Calculated properties

trigonal YZn2Ge2 in No. 164 was studied in r²SCAN, where its volume equals 20.1 Å³/atom.

PbSe2 in I4/mcm (+0.75% uniaxial strain along [100]) was studied in GFN1-xTB (tight binding), where its energy relative to the unstrained cell equals 0.354 meV/atom and its uniaxial stress, positive in tension equals 0.683 GPa.

tetragonal KGeO3 in No. 99 was studied in r²SCAN, where its volume equals 14.0 Å³/atom.

Within PET-MAD-S 1.6 (machine-learned potential), 8H-silicon carbide (+3% strain applied along the [0001] axis) is found to have a volume of 10.6 Å³/atom. As measured, unstrained SiC (8-layer polytype, P63mc) has a volume of 10.34 Å³/atom (diffraction).

Within r²SCAN+D3(BJ), orthorhombic Al3NP2 in No. 44 is found to have a mean electron mass of 0.36 m_e.

rhombohedral Ca2AuB in No. 160 (in the unit cell of Ca2IrB) was studied in GGA-PBEsol, where its density of states within about 0.2 eV of the Fermi level equals 0.735 states/eV per atom, its Drude plasma energy (mean over directions) equals 5.221 eV, its Drude plasma energy (in the basal plane) equals 6.291 eV, its Drude plasma energy (along c) equals 1.619 eV, its resistivity times mean free path, ρλ (mean over directions) equals 10.85 10⁻¹⁶ Ω m² and its resistivity times mean free path, ρλ (in the basal plane) equals 7.595 10⁻¹⁶ Ω m².

Within PET-OMat-S (machine-learned potential), orthorhombic MnRhPtAu in No. 47 is found to have a shear modulus (Hill average) of 66.95 GPa, a Young's modulus (Hill average) of 175.1 GPa, a highest zone-centre vibration of the computed cell of 203.0 cm⁻¹, a Poisson's ratio (Hill average) of 0.308, a longitudinal speed of sound in a polycrystal of 4.022 km/s and a transverse speed of sound in a polycrystal of 2.119 km/s.

Within r²SCAN+rVV10, tetragonal Mg3Zn2Te5 in No. 119 is found to have a volume of 31.2 Å³/atom.

rhombohedral Nb3Ru2Mo2 in No. 166 was studied in r²SCAN, where its volume equals 15.9 Å³/atom.

cubic La7In in No. 225 was studied in GGA-PBEsol, where its energy of formation equals -0.15 eV/atom.

Within r²SCAN, orthorhombic ScGe (scandium monogermanide) in No. 63 ((001)-plane biaxial strain: +1.6%, cell clamped out of plane) is found to have a lowest optical phonon at the zone centre (negative if imaginary) of 109.5 cm⁻¹.

tetragonal Ba2MgTe2I2 in No. 139 was studied in r²SCAN, where its mean electron mass equals 0.37 m_e.

Within optB88-vdW, rhombohedral WTi2TaC4 in No. 160 is found to have a density of states within about 0.2 eV of the Fermi level of 0.352 states/eV per atom.

Within GFN1-xTB (tight binding), Al2GaAs3 in R3 (remark: without LO-TO splitting) is found to have a top optical phonon of 337 cm-1.

Within GGA-PBEsol, CsScSeTe in R3m is found to have a static permittivity of 16.6.

Within TM, monoclinic Cs2AcLaS4 in No. 10 is found to have a volume of 33.2 Å³/atom.